Compound; Symmetry; System; experimental value; Theory; Remark; Result
MnNaKCl₆; No. 149; -; -; HSE06; doubtful; mean electron mass 3.19 electron masses
6H-Ta₂Ba₄O₉; No. 176; -; volume = 17.83 Å³/atom (diffraction); r2SCAN; -; volume 18 Å³ per atom
Sc₃InSTe₅; No. 8; -; -; rVV10; -; bulk modulus 29 GPa
CuMnO2; P-1; +1% uniaxial strain along [100]; -; HSE06; -; calculated band gap 2.0 eV
In7NP6; R3m; -; -; r2SCAN; -; energy of formation -0.3 eV per atom
Co2Al; P63/mmc; -; -; EAM (force field); -; lowest optical phonon at the zone centre (negative if imaginary) -107.2 cm⁻¹
AlBAs₂; No. 160; -; -; r2SCAN; -; energy of formation -0.1 eV per atom
AlCu₃Pt₄; No. 139; -1% biaxial strain in the (001) plane; -; OFR2; -; calculated band gap 0.0 eV
Pt₃Ta; No. 221; -; -; LDA; -; "elastic constant C44 92.18 GPa; Poisson's ratio (Hill average) 0.370; longitudinal speed of sound in a polycrystal 4.534 km/s; transverse speed of sound in a polycrystal 2.059 km/s; elastic Debye temperature 279.8 K"
Ca₂GeO₄; No. 40; on the lattice of Sr2GeO4; -; PBEsol; -; calculated smallest direct gap 2.950 eV
AlIn₄P₃Sb₂; No. 119; -; -; vdW-DF2; without LO-TO splitting; top optical phonon 302 cm⁻¹
Hg₅SSeTe₃; No. 160; +0.8% biaxial strain in the (0001) plane; -; PET-OMAD-S (machine-learned potential); -; volume 32 Å³ per atom
SrAsH; No. 160; -; -; r2SCAN+rVV10; -; "onset of strong absorption (10 per μm) 2.142 eV; reflectance at 589 nm 29.27 %; refractive index at 589 nm 3.303; extinction coefficient at 589 nm 0.403; refractive index at 193 nm 1.958; extinction coefficient at 193 nm 1.925"
BiSc₂SbTe₆; No. 8; -; -; rVV10; without LO-TO splitting; top optical phonon 218 cm⁻¹
Al₄GaBP₆; No. 156; -; -; PBEsol; -; volume 19 Å³ per atom
Cd₅ZnBa₅; No. 38; +2% biaxial strain in the (001) plane, other dimensions held; -; HSE06; -; calculated band gap 0.0 eV
SO₃; No. 14; -; -; HSE06+D3(BJ); -; calculated smallest direct gap 7.599 eV
AlB₂P₂Sb; No. 156; -; -; r2SCAN; -; energy of formation -0.1 eV per atom
Sn₂NiZr₆; No. 189; -; -; SevenNet-l3i5 (machine-learned potential); -; energy of formation -0.5 eV per atom
Sc₂GeAt₂; No. 166; -3% biaxial strain in the (0001) plane; -; r2SCAN+rVV10; -; density of states within about 0.2 eV of the Fermi level 0.163 states/eV per atom
21R-SiC; -; -; band gap = 2.86 eV (21R, 4.2 K, indirect, exciton gap (exciton binding energy not added)); r2SCAN+D4; -; calculated band gap 2.2 eV
Zr₃GeO₈; No. 121; at 3 GPa; -; WC; -; mean electron mass 1.24 electron masses
UAs₂; No. 62; -; UAs2 (P4/nmm): formation enthalpy = -251 kJ/mol (298 K); MACE-MPA-0 (machine-learned potential); -; energy of formation -0.6 eV per atom
CdPb₃Se₄; No. 38; -; -; r2SCAN+rVV10; -; median energy of the optical transitions 3.093 eV